crystal	space group	functional	dν/dP of the highest-wavenumber mode [cm-1/GPa]	−d ln ω_max/d ln V	minimum of −∂ln ω_i/∂ln V over modes with ω_i ≥ 50 cm-1	B_0 [GPa]	experimental value
C40 tantalum disilicide	P6222	DFT-r2SCAN	3.0	1.40	1.0	195	bulk modulus = 192.5 GPa (295 K, resonant ultrasound spectroscopy)
palladium selenide (Pd5Se8)	F-43m	DFT-r2SCAN	3.5	0.91	-0.6	62	-
silver bismuth fluoride (AgBi2F12)	P-1	r2SCAN+rVV10	3.3	0.13	-0.1	23	-
In6IrO12	R-3	DFT-r2SCAN	4.8	1.11	0.81	170	-